Calculated properties

When TaNbN2 (Imm2) (+0.8% biaxial strain in the (001) plane) is calculated with r²SCAN, the lattice constant a is 2.970 Å, the lattice constant b is 5.812 Å, the lattice constant c is 5.081 Å, the density is 11.43 g/cm³, the mean distance to the nearest neighbour is 2.232 Å and the shortest distance from N to its first shell of neighbours is 2.231 Å. We ran r²SCAN on SrAuO2 (Cmmm, No. 65) and found that its lattice constant a is 7.461 Å, its lattice constant b is 9.959 Å, its lattice constant c is 3.362 Å and its density is 8.418 g/cm³. When PbSi5Ge6 (P3m1, No. 156) (at 1.5 GPa) is calculated with r²SCAN, the lattice constant a is 3.949 Å, the lattice constant c is 19.85 Å, the density is 4.853 g/cm³, the mean distance to the nearest neighbour is 2.414 Å, the shortest distance from Ge to its first shell of neighbours is 2.376 Å and the longest distance from Ge to its first shell of neighbours is 2.606 Å. When SnBr2I2 (C2/c) (at 1.5 GPa) is calculated with r²SCAN+D3(BJ), the lattice constant a is 12.91 Å, the lattice constant b is 5.697 Å, the lattice constant c is 10.97 Å, the density is 4.884 g/cm³, the mean distance to the nearest neighbour is 2.546 Å and the shortest distance from Sn to its first shell of neighbours is 2.471 Å. Experiment gives SnBr2I2 (phase not stated) at ambient pressure a density of 3.63 g/cm³. When SrCa2Cu9 (R-3m, No. 166) is calculated with r²SCAN, the lattice constant a is 5.243 Å, the lattice constant c is 24.82 Å, the density is 6.234 g/cm³, the mean distance to the nearest neighbour is 2.642 Å, the shortest distance from Ca to its first shell of neighbours is 3.034 Å and the longest distance from Ca to its first shell of neighbours is 3.547 Å. We ran r²SCAN+rVV10 on GeSi4C7 (Amm2, No. 38) and found that its lattice constant a is 6.882 Å, its lattice constant b is 2.870 Å, its lattice constant c is 16.61 Å, its density is 2.724 g/cm³ and its mean distance to the nearest neighbour is 1.613 Å. We ran HSE06 on Ba4C2N4Br2ICl (P1, No. 1) and found that its lattice constant a is 5.647 Å, its lattice constant b is 8.732 Å, its lattice constant c is 9.249 Å, its density is 4.126 g/cm³ and its mean distance to the nearest neighbour is 2.256 Å. We ran r²SCAN on Y5Mo2O12 (C2/m, No. 12) (+3% uniaxial strain along [100]) and found that its lattice constant a is 12.63 Å, its lattice constant b is 5.680 Å, its lattice constant c is 7.465 Å, its density is 5.423 g/cm³, its mean distance to the nearest neighbour is 2.112 Å and its shortest distance from Mo to its first shell of neighbours is 1.934 Å. Experiment gives Y5Mo2O12 (C2/m) a = 12.238, b = 5.718, c = 7.484 Å (single crystal, single-crystal X-ray diffraction, on the paper's own axes). We ran r²SCAN on TiV2CrC4 (R3m, No. 160) (+1.5% biaxial strain in the (0001) plane) and found that its lattice constant a is 2.989 Å, its lattice constant c is 28.64 Å, its density is 5.613 g/cm³, its mean distance to the nearest neighbour is 2.087 Å, its shortest distance from Ti to its first shell of neighbours is 2.138 Å and its longest distance from Ti to its first shell of neighbours is 2.147 Å. We ran HSE06 on Mg6SeS2Te3 (P31m, No. 157) (-0.5% biaxial strain in the (0001) plane) and found that its lattice constant a is 7.446 Å, its lattice constant c is 7.054 Å, its density is 3.293 g/cm³, its mean distance to the nearest neighbour is 2.555 Å, its shortest distance from Te to its first shell of neighbours is 2.719 Å and its longest distance from Te to its first shell of neighbours is 2.800 Å. We ran r²SCAN on In3P2Sb (I4/mmm, No. 139) (at 2 GPa) and found that its lattice constant a is 4.023 Å, its lattice constant c is 16.89 Å, its density is 6.418 g/cm³, its mean distance to the nearest neighbour is 2.710 Å, its shortest distance from Sb to its first shell of neighbours is 2.845 Å and its longest distance from Sb to its first shell of neighbours is 2.973 Å. When RhIn3 (P42/mnm, No. 136) is calculated with r²SCAN, the lattice constant a is 7.036 Å, the lattice constant c is 7.196 Å, the density is 8.341 g/cm³, the mean distance to the nearest neighbour is 2.662 Å and the shortest distance from Rh to another atom is 2.658 Å. Experiment gives it a = 6.983, c = 7.111 Å (single crystal, single-crystal XRD). We ran HSE06+D3 on mercurous fluoride (I4/mmm, No. 139) (at 0.5 GPa) and found that its lattice constant a is 3.714 Å, its density is 9.646 g/cm³ and its change in volume is -1.665 %. As measured, HgF (I4/mmm) at ambient pressure has a density of 8.73 g/cm³ (given as specific gravity). As measured, HgF (I4/mmm) at ambient pressure has a = 3.66, c = 10.9 Å (diffraction). We ran r²SCAN on TaNb3AsP3 (Cm, No. 8) (at 5 GPa) and found that its lattice constant a is 11.86 Å, its lattice constant b is 3.330 Å, its lattice constant c is 6.707 Å, its density is 8.198 g/cm³, its mean distance to the nearest neighbour is 2.524 Å and its shortest distance from As to its first shell of neighbours is 2.581 Å. When Ag2Te2S (C2/m, No. 12) (+1.5% uniaxial strain along [010]) is calculated with r²SCAN, the lattice constant a is 17.16 Å, the lattice constant b is 4.390 Å, the lattice constant c is 7.272 Å, the density is 6.097 g/cm³, the mean distance to the nearest neighbour is 2.566 Å and the shortest distance from S to its first shell of neighbours is 2.426 Å. We ran r²SCAN on UVC2 (Pnma, No. 62) and found that its lattice constant a is 5.550 Å, its lattice constant b is 3.192 Å, its lattice constant c is 10.74 Å, its density is 10.93 g/cm³, its mean distance to the nearest neighbour is 2.148 Å and its shortest distance from C to its first shell of neighbours is 2.057 Å. Experiment gives it a = 5.523, b = 3.25, c = 10.714 Å (on the paper's own axes). We ran r²SCAN on Zr6CrAs2 (P-62m, No. 189) (at 15 GPa) and found that its lattice constant a is 7.277 Å, its lattice constant c is 3.487 Å, its density is 7.779 g/cm³, its mean distance to the nearest neighbour is 2.670 Å, its shortest distance from Cr to its first shell of neighbours is 2.517 Å and its longest distance from Cr to its first shell of neighbours is 2.517 Å. When In2Ga2ZnCuO8 (Pm) (+1% uniaxial strain along [010]) is calculated with r²SCAN, the lattice constant a is 5.781 Å, the lattice constant b is 3.397 Å, the lattice constant c is 8.544 Å, the density is 6.347 g/cm³, the mean distance to the nearest neighbour is 1.973 Å and the shortest distance from O to its first shell of neighbours is 1.920 Å. We ran r²SCAN on TaMo8 (I4/mmm, No. 139) and found that its lattice constant a is 9.506 Å, its lattice constant c is 3.171 Å, its density is 10.99 g/cm³, its mean distance to the nearest neighbour is 2.721 Å, its shortest distance from Ta to its first shell of neighbours is 2.770 Å and its longest distance from Ta to its first shell of neighbours is 2.770 Å. When Na4AlGaF10 (C2/m) is calculated with r²SCAN, the lattice constant a is 6.467 Å, the lattice constant b is 10.15 Å, the lattice constant c is 6.487 Å, the density is 3.163 g/cm³, the mean distance to the nearest neighbour is 1.954 Å and the β of the conventional cell is 110.9 °. When RbLiCrO4 (P31c) is calculated with HSE06, the lattice constant a is 5.422 Å, the lattice constant c is 9.204 Å, the density is 2.954 g/cm³ and the mean distance to the nearest neighbour is 1.868 Å. In the lab, it shows a = 5.402, c = 9.175 Å (single crystal, 293 K, single-crystal X-ray diffraction). We ran r²SCAN on RuCu3Al8 (C222, No. 21) (+2.4% biaxial strain in the (010) plane) and found that its lattice constant a is 5.019 Å, its lattice constant b is 8.220 Å, its lattice constant c is 8.748 Å, its density is 4.671 g/cm³, its mean distance to the nearest neighbour is 2.536 Å and its shortest distance from Cu to its first shell of neighbours is 2.509 Å. We ran r²SCAN on Tl2GeSe3 (P-1, No. 2) (+0.75% biaxial strain in the (001) plane) and found that its lattice constant a is 7.053 Å, its lattice constant b is 7.122 Å, its lattice constant c is 8.777 Å, its density is 6.463 g/cm³, its mean distance to the nearest neighbour is 2.610 Å and its shortest distance from Ge to its first shell of neighbours is 2.317 Å. Experimentally, Tl2GeSe3 (P-1) has a = 6.925, b = 6.934, c = 8.771 Å (X-ray diffraction, on the paper's own axes). Experimentally, unstrained Tl2GeSe3 (triclinic, P-1) has a density of 6.81 g/cm³ (X-ray density). We ran r²SCAN on ScCuZnAl (F-43m, No. 216) and found that its lattice constant a is 6.248 Å, its density is 5.470 g/cm³ and its mean distance to the nearest neighbour is 2.705 Å.